PET-OMat-S+D3(BJ) (machine-learned potential) predicts that Zn substituting for Mg in Li2MgCl4 [Cmmm] (1 in 4) has a substitutional energy of 2.44 eV.

PBEsol predicts that the (1 1 0) surface of Fe5Pt4Ni [Pmmm] (4.3 Å film) (remark: doubtful) has a degree of spin polarisation around E_F of -69.93 %.

r2SCAN gives Sb substituting for Te in Ba2SeTe [R-3m] (1 in 7) a cell length a of 4.832 Å, a unit-cell parameter c of 23.94 Å, an average nearest-neighbor distance at the 6-coordinate dopant site of 3.519 Å and a ΔV/V (per-atom volumes) of 0.242 %.

revPBE0 gives the point defect Co_Ru in RuGa2 [Fddd] (1 in 16) (remark: doubtful: the k-mesh, or the interpolation on it, may be too coarse) a calculated largest gap near E_F of 0.770 eV and a calculated gap between the highest occupied and lowest unoccupied levels of 0.770 eV. Experimentally, undoped RuGa2 (Fddd) has a band gap of 0.42 eV.

r²SCAN+rVV10 gives the (10-10) surface of YSc3Ni4 [R-3m] (5.1 Å film) an electronic DOS in a window of about ±0.2 eV centered on the Fermi energy of 0.799 states/eV per atom.

optB88-vdW predicts that Hf2ZrSnSe8 [P2/m] has an electronic DOS in a window of about ±0.4 eV centered on the Fermi energy of 0.217 states/eV per atom.

LDA gives the (010) surface of Mo3CoNi2Si3 [Imm2] (4.0 Å film) an electronic DOS in a window of about ±0.2 eV centered on the Fermi energy of 0.733 states/eV per atom.

HSE12 gives the (11-20) surface of BaPtTe [P63/mmc] (6.9 Å film) an ionisation energy of 3.98 eV.

PBEsol predicts that MgMnRh2 [P4/mmm] has a cell length a of 4.281 Å and a unit-cell parameter c of 2.991 Å.

PBEsol predicts that SrSbO3 [C2/m] has an electron band mass of 0.34 m_0.

r²SCAN+D3(BJ) predicts that a two-dimensional crystal of ThOHCl [R-3m] (2 layers) (remark: doubtful) has an electron band mass of 3.38 m_0.

MS0 gives NbMo4 [I4/m] an electronic DOS in a window of about ±0.4 eV centered on the Fermi energy of 0.511 states/eV per atom.

PET-OMAD-S (machine-learned potential) gives BaZn2InSn [P4/nmm] (remark: without LO-TO splitting) a highest optical phonon frequency at Γ of 174 cm⁻¹.

r2SCAN gives a neutral O vacancy (site 2 of 4) in MgCu2P2O8 [C2] (52-atom cell) a max. atomic spin moment m_s of 0.738 μB.

BEEF-vdW gives the neutral point defect Nb_Ti (site 2 of 2) in ordered TiTa0.25Nb0.75C2 [C2/m] (48-atom cell, from the pure elements) (remark: doubtful: it includes the strain energy of another functional's geometry) a defect formation enthalpy ΔH_f of 0.67 eV.

rev-vdW-DF2 predicts that the neutral point defect v_N (next to 4 W) in TiWN2 [P3m1] (32-atom cell, from the pure elements) (remark: doubtful: it includes the strain energy of another functional's geometry) has a defect formation enthalpy ΔH_f of 1.69 eV.

PET-MAD-S 1.6 (machine-learned potential) predicts that the point defect Ca_K in KCuBi2S4 [P21] (1 in 4) has a substitutional energy of -1.00 eV.

r2SCAN predicts that HfZr2NbN4 [R-3m] has a volume of 11.6 Å³/atom.

PBEsol predicts that a thin (100)-oriented layer of Pd7In (about 8 Å thick) has a cell length a of 3.917 Å, a b of 15.71 Å, a mean nearest-neighbour (NN) spacing of 2.724 Å and a vertical distance between the top and bottom atoms of 6.043 Å.

PET-OMat-S (machine-learned potential) gives RhCo3Pt2 [P-3m1] a bulk modulus B of 174 GPa.

HSE06 gives a (100) film of LaRhPdSbAs (about 9 Å thick (on the ordered crystal's own axes), with Cu for the outermost Rh) an electronic DOS in a window of about ±0.2 eV centered on the Fermi energy of 0.300 states/eV per atom.

PBE0@PBE gives Ba2TlPCl2 [P-6m2] a calculated smallest valence-to-conduction band gap at the same k-point of 2.038 eV.

LDA gives the neutral point defect v_Cu (next to 2 Ag, 8 Cu and 2 Ir) in IrAgCu6 [P4/mmm] (32-atom cell, from the pure elements) (remark: doubtful: it includes the strain energy of another functional's geometry) a defect formation enthalpy ΔH_f of 1.81 eV.

DD-PBE0 predicts that W substituting for Sc in 2H-ScCuO2 [P63/mmc] (12.5% W) has a calculated largest gap near E_F of 1.922 eV, a calculated gap between the highest occupied and lowest unoccupied levels of 1.922 eV, a total magnetization of the cell of 3 μB and a max. atomic spin moment m_s of 2.200 μB. In experiments on undoped ScCuO2 (3-layer polytype, R-3m), the optical gap is 3.88 eV (powder, UV-vis absorption spectra).